Computed values

Q: What does r2SCAN+U+rVV10 give for Ni(CO3)(O2) in P1?
A: The DOS effective mass m*_DOS (holes) is 8.3 mₑ, the N_v at 300 K is 5.9e+20 per cm³ and the valence-band separation E_v1 − E_v2 within the VBM spin channel is 0.14 eV.

Q: What does r2SCAN with HSE06 band edges give for a substitutional carbon impurity at the oxygen site (C_O) in ZnGaON in Pca21?
A: The (4+/3+) transition level above the valence band is 0.03 eV, the (4+/3+) transition level below the conduction band is 2.65 eV, the (3+/+) transition level above the valence band is 0.42 eV and the (3+/+) transition level below the conduction band is 2.25 eV.

Task: estimate the HSE06 result for SrPdAsO6 in P312.
Answer: calculated band-gap energy 0.15 eV

Q: What does r2SCAN give for Y2Pt2Al in C2/c?
A: The principal component of the electric field gradient at the platinum site is 29.1 ×10²¹ V/m² and the platinum electric field gradient (EFG) asymmetry parameter is 0.44.

Q: What does r2SCAN+rVV10 give for Y6OsCl10 in P-1?
A: The spin-orbit-corrected cohesive energy E_coh is 4.94 eV per atom.

Task: estimate the r2SCAN+SOC result for Fe3Ir in Immm.
Answer: orbital magnetic moment of iridium with spins along c 0.080 Bohr magnetons and orbital moment μ_L of Ir for b-axis magnetisation 0.092 Bohr magnetons

Q: What does r2SCAN give for the 193Ir Mössbauer spectrum of Fe2IrGa in P4/mmm?
A: The Ir quadrupole splitting is -3.86 mm/s, the principal component of the electric field gradient at the iridium site is -25.1 ×10²¹ V/m² and the iridium electric field gradient (EFG) asymmetry parameter is 0.00.

Q: What does r2SCAN give for barium ferrite (BaFe12O19) in P63/mmc?
A: The Curie temperature is 698 K, the T_MFA is 1020 K, the Θ_CW is -1250 K, the width of the magnon spectrum is 183 meV, the stiffness constant D in the magnon dispersion E = Dq² is 511 meV Å² and the exchange stiffness parameter is 12 pJ/m.
When it is measured, the Curie temperature is 740 K (on a single crystal).

Task: estimate the r2SCAN with HSE06 band edges result for Cl on O's site in Ba2In2O5 in Ima2 (site 8c at 0.14 0.05 0.47, in the growth that favours it most).
Answer: E_form (E_F at midgap) 0.86 eV

Q: What does r2SCAN give for the 197Au Mössbauer spectrum of Sr2YAu2 in P4/mbm?
A: The Au quadrupole splitting is 0.74 mm/s, the principal component of the electric field gradient at the gold site is 6.59 ×10²¹ V/m² and the gold electric field gradient (EFG) asymmetry parameter is 0.58.

Task: estimate the r2SCAN+U result for Eu2CdAs2 in Cmc21.
Answer: Θ_CW 4.3 K

Q: What does HSE06 give for the O 1s core level of rutile lead(IV) oxide?
A: The binding energy relative to the Fermi level is 525.84 eV.

Task: estimate the r2SCAN+SOC result for holes in C4H2KN3O in P21/c (remark: The holes are so heavy that they may hop rather than move in bands, which the calculation assumes).
Answer: thermopower S with 1e+18 carriers/cm³ at 300 K 804 μV K⁻¹, thermopower S with 1e+19 carriers/cm³ at 300 K 605 μV K⁻¹, thermopower S with 1e+20 carriers/cm³ at 300 K 406 μV K⁻¹ and thermopower S with 1e+21 carriers/cm³ at 300 K 204 μV K⁻¹

Q: What does r2SCAN give for TaRu2Au in P4/mmm?
A: The principal component of the electric field gradient at the gold site is -0.58 ×10²¹ V/m², the gold electric field gradient (EFG) asymmetry parameter is 0.00, the absolute value of the nuclear quadrupole coupling constant of gold is 7.67 MHz and the max. NQR freq. (Au) is 3.84 MHz.

Q: What does r2SCAN give for BaLa2Ir in R-3m?
A: The principal component of the electric field gradient at the barium site is -3.31 ×10²¹ V/m², the absolute value of the nuclear quadrupole coupling constant of barium is 18.9 MHz and the max. NQR freq. (Ba) is 9.45 MHz.

Q: What does r2SCAN+rVV10 give for K2HgZnBr6 in R3?
A: The principal component of the electric field gradient at the mercury site is 49.0 ×10²¹ V/m², the mercury electric field gradient (EFG) asymmetry parameter is 0.00, the absolute value of the nuclear quadrupole coupling constant of mercury is 458 MHz and the max. NQR freq. (Hg) is 229 MHz.

Q: What does r2SCAN give for La2AlGe in P21/m?
A: The absolute value of the nuclear quadrupole coupling constant of germanium is 13.7 MHz and the max. NQR freq. (Ge) is 2.24 MHz.

Q: What does r2SCAN+SOC give for CoIr2Zn in R3m?
A: The orbital magnetic moment of cobalt with spins along the a axis is 0.056 Bohr magnetons.

Task: estimate the r2SCAN result for Hf2Cr3Fe in C2/m.
Answer: A^U 0.95

Task: estimate the r2SCAN+rVV10 result for AuCl in P42/ncm.
Answer: principal component of the electric field gradient at the gold site -26.6 ×10²¹ V/m², gold electric field gradient (EFG) asymmetry parameter 0.40, absolute value of the nuclear quadrupole coupling constant of gold 352 MHz and max. NQR freq. (Au) 181 MHz

Q: What does r2SCAN with HSE06 band edges give for a substitutional titanium impurity at the aluminum site (Ti_Al) in Rh2O3(II)-type aluminum oxide (growth conditions giving the lowest defect formation energy)?
A: The formation energy (charge 0, Fermi level at VBM) is 1.14 eV.

Q: What does r2SCAN give for the 197Au Mössbauer spectrum of Zr2Pt3Au3 in R32?
A: The Au quadrupole splitting is -2.85 mm/s, the principal component of the electric field gradient at the gold site is -24.4 ×10²¹ V/m² and the gold electric field gradient (EFG) asymmetry parameter is 0.80.

Q: What does r2SCAN give for Pd3Au2Bi2 in C2/m?
A: The principal component of the electric field gradient at the gold site is -10.6 ×10²¹ V/m², the gold electric field gradient (EFG) asymmetry parameter is 0.71, the absolute value of the nuclear quadrupole coupling constant of gold is 140 MHz and the max. NQR freq. (Au) is 75.5 MHz.

Q: What does r2SCAN with HSE06 band edges give for a substitutional vanadium impurity at the tungsten site in rubidium lanthanum tungstate (RbLaW2O8) in C2/m (4i Wyckoff site with reduced coordinates (0.3, 0, 0.07))?
A: The (-/2-) double acceptor level below the conduction band is 0.60 eV.